First-principles data

Calculations on Pd at the Rh position in NbRhNi2 (Pmmn, no. 59) (substituted fraction x = 1/8) with r²SCAN yield a lattice parameter a of 4.257 angstrom, a b lattice parameter of 5.265 angstrom, a lattice parameter c of 4.614 angstrom, a mean dopant–neighbour distance over the 12 closest atoms of 2.653 angstrom and a relative change in mean atomic volume of 0.283 %. With r²SCAN, we obtain for MnCo4Ge6 (I-42m, no. 121) a lattice parameter a of 6.079 angstrom and a lattice parameter c of 8.579 angstrom. Calculations on Zr3W2 (Fmmm, no. 69) with r²SCAN yield a lattice parameter a of 4.791 angstrom, a b lattice parameter of 4.792 angstrom, a lattice parameter c of 17.25 angstrom, a volumetric mass density of 10.76 g/cm3, a mean NN distance of 2.853 angstrom and an avg. distance from W to its 8 NNs of 2.892 angstrom. Calculations on Re at the Ta position in wolframite indium tantalate (P2/c, no. 13) (substituted fraction x = 1/4) with r²SCAN yield a lattice parameter a of 4.834 angstrom, a b lattice parameter of 5.772 angstrom, a lattice parameter c of 5.193 angstrom, a mean dopant–neighbour distance over the 6 closest atoms of 1.974 angstrom and a relative change in mean atomic volume of -0.183 %. With r²SCAN, we obtain for La8AgCu2 (C2/m, no. 12) a lattice parameter a of 18.88 angstrom, a b lattice parameter of 5.278 angstrom, a lattice parameter c of 7.131 angstrom, a volumetric mass density of 6.622 g/cm3, a mean NN distance of 2.968 angstrom and a β angle of the conventional unit cell of 108.2 °. As measured, Ta2C (P-3m1) has a = 3.106, c = 4.946 Å (293 K, diffraction). Calculations on anti-CdI2-type tantalum hemicarbide with PBEsol yield a lattice parameter a of 3.094 angstrom and a lattice parameter c of 4.924 angstrom. Calculations on Ga at the Sn position in HfSnS2Se2 (P-3m1, no. 164) (substituted fraction x = 1/4) with r²SCAN+D3(BJ) yield a lattice parameter a of 3.684 angstrom, a lattice parameter c of 11.75 angstrom, a mean dopant–neighbour distance over the 6 closest atoms of 2.500 angstrom and a relative change in mean atomic volume of -3.901 %. Calculations on Sc8Ge3BiTe4 (R-3m) with r²SCAN yield a lattice parameter a of 8.141 angstrom and a lattice parameter c of 20.20 angstrom.